Computed values

Sn2Sb2STe4 (P-3m1)
functional: rVV10
shear modulus (Hill average): 22.67 GPa
Young's modulus (Hill average): 56.79 GPa
elastic constant C11: 74.28 GPa
elastic constant C12: 21.59 GPa
elastic constant C13: 26.72 GPa
elastic constant C33: 49.63 GPa

CaSiF6 (Fm-3m)
functional: r2SCAN
formation energy: -3.77 eV/atom
measured: CaSiF6 (tetragonal): formation enthalpy -2824 kJ/mol, or -3.659 eV/atom (298.15 K)

GaZn2Pt2 (P-3m1)
functional: SevenNet-0 (machine-learned potential)
elastic constant C44: 14.45 GPa
Poisson's ratio (Hill average): 0.416
longitudinal speed of sound in a polycrystal: 3.563 km/s
transverse speed of sound in a polycrystal: 1.347 km/s
elastic Debye temperature: 178.0 K

In2S3 (R-3c), ε_biax = +1% in the (10-10) plane, all other strains zero
functional: HSE06
remark: without LO-TO splitting
highest zone-center phonon: 331 cm-1
measured: unstrained In2S3 (beta, I41/amd): highest zone-centre phonon 368 cm⁻¹ (300 K, Raman)

AuKCsP (P2_1/m)
functional: r2SCAN
volume: 31.8 Å³/atom

CaGe (Cmcm), +3% biaxial strain in the (001) plane
functional: LDA
remark: doubtful
mean Fermi velocity: 3.805 10⁵ m/s

ZnMnP2O7 (C2)
functional: SevenNet-l3i5 (machine-learned potential)
lowest optical phonon at the zone centre (negative if imaginary): 91.16 cm⁻¹

RhCsS2 (R-3m)
functional: PET-MAD-S 1.6 (machine-learned potential)
elastic constant C44: 33.13 GPa
Poisson's ratio (Hill average): 0.273
longitudinal speed of sound in a polycrystal: 4.644 km/s
transverse speed of sound in a polycrystal: 2.595 km/s
elastic Debye temperature: 304.9 K

TiNbMo3 (R3m)
functional: HSE06
formation energy: -0.14 eV/atom

ordered AuIn0.5Ga0.5SeTe (C2)
functional: HSE06
theoretical smallest direct gap: 0.560 eV

Cs2RbAs (Fm-3m)
functional: revPBE0
volume: 45.1 Å³/atom

Sc6O (P-31m), -4.5% uniaxial strain along [0001]
functional: SevenNet-l3i5 (machine-learned potential)
lowest optical phonon at the zone centre (negative if imaginary): 141.0 cm⁻¹

ordered ZnS0.6Se0.2Te0.2 (R3m)
functional: r2SCAN
electron effective mass: 0.16 m_e

Si4S7O (P1)
functional: MACE-MPA-0 (machine-learned potential)
volume: 22.2 Å³/atom

GaPtNb (F-43m), ε_[001] = +1%, uniaxial
functional: LDA
volume: 17.6 Å³/atom

NbZrS3Te (P3m1)
functional: LDA
theoretical band gap: 0.00 eV